Computed values

ordered NiSi0.25Ge0.75 in #6 by AM05+SOC -> density of electronic states g(E) within roughly 0.2 eV on either side of the Fermi level 0.283 states/eV per atom
BiHf2KSe6 in #123 by DFT-PBEsol (remark: doubtful) -> density of electronic states g(E) within roughly 0.2 eV on either side of the Fermi level 0.152 states/eV per atom
AlB2-type CrB2 in P6/mmm, at 4 GPa by DFT-r2SCAN -> density of electronic states g(E) within roughly 0.2 eV on either side of the Fermi level 0.378 states/eV per atom, mean Fermi velocity ⟨v_F⟩ 3.404 10⁵ m/s, near-E_F spin polarization 67.39 %, largest single-site spin moment (m_max) 2.128 μ_B [experiment: CrB2 (P6/mmm): ordered moment = 0.5 μB (for Cr, in a cycloidal order, by neutron scattering, on a very thin sample)]
omega-Zr in #191 by DFT-PBEsol -> density of electronic states g(E) within roughly 0.2 eV on either side of the Fermi level 0.956 states/eV per atom
ordered Nb3In0.5Ga0.5 in #200, in the Nb6InSn lattice by DFT-PBE -> density of electronic states g(E) within roughly 0.2 eV on either side of the Fermi level 1.518 states/eV per atom
Pb2FeTaO6 in P4/mmm, +3.6% shear strain between [110] and [001] by DFT-PBEsol (remark: not the ground state) -> density of electronic states g(E) within roughly 0.2 eV on either side of the Fermi level 0.306 states/eV per atom, near-E_F spin polarization -45.84 %, largest single-site spin moment (m_max) 3.254 μ_B, total energy per atom referenced to zero strain 3.599 meV/atom, shear stress σ_s 2.604 GPa [experiment: unstrained Pb2FeTaO6 (alloy, R3m): ordered moment = 3.08 μB (for Fe, 10 K, neutron powder diffraction)]
RuNiCu2 in R3m by DFT-PBE -> density of electronic states g(E) within roughly 0.2 eV on either side of the Fermi level 0.996 states/eV per atom, mean Fermi velocity ⟨v_F⟩ 3.250 10⁵ m/s, orientationally averaged unscreened plasma frequency 5.547 eV, free-carrier plasma energy in the ab plane 5.881 eV, c-axis unscreened plasma energy 4.812 eV, (ρλ)_avg over directions 7.448 10⁻¹⁶ Ω m²
Ba2O6PbSn in #123 by DFT-PBEsol (remark: doubtful) -> density of electronic states g(E) within roughly 0.2 eV on either side of the Fermi level 0.047 states/eV per atom
GdIn in #221 by DFT-r2SCAN (remark: doubtful) -> density of electronic states g(E) within roughly 0.2 eV on either side of the Fermi level 0.659 states/eV per atom, near-E_F spin polarization 26.70 %
Ag2CuSn in #11, +1% uniaxial deformation along [001], cell otherwise fixed by DFT-PBE -> density of electronic states g(E) within roughly 0.2 eV on either side of the Fermi level 0.249 states/eV per atom
3R-CaSi2 in #166, (0001) in-plane biaxial strain of +2.4% by DFT-PBEsol -> density of electronic states g(E) within roughly 0.2 eV on either side of the Fermi level 0.257 states/eV per atom, mean Fermi velocity ⟨v_F⟩ 4.243 10⁵ m/s, total energy per atom referenced to zero strain 12.15 meV/atom, ⟨σ_∥⟩ (tension positive) 3.573 GPa
ScVNi2 in P4/mmm by DFT-PBE -> density of electronic states g(E) within roughly 0.2 eV on either side of the Fermi level 1.257 states/eV per atom, mean Fermi velocity ⟨v_F⟩ 2.364 10⁵ m/s